Computed values

crystal & symmetry & functional & mean atomic volume [A^3/atom] & experiment \\
\hline
Ti$_2$CN & P4/mmm & r2SCAN & 9.8 & - \\
AlICl6 & C2 & rev-vdW-DF2 & 31.4 & AlICl6 (P21): volume = 28.75 Å³/atom (diffraction) \\
scandium tantalum nitride (Sc$_4$TaN$_5$) & R-3m & r2SCAN & 11.1 & - \\
Cs2RhTlH6 & Fm-3m & r²SCAN+rVV10 & 16.3 & - \\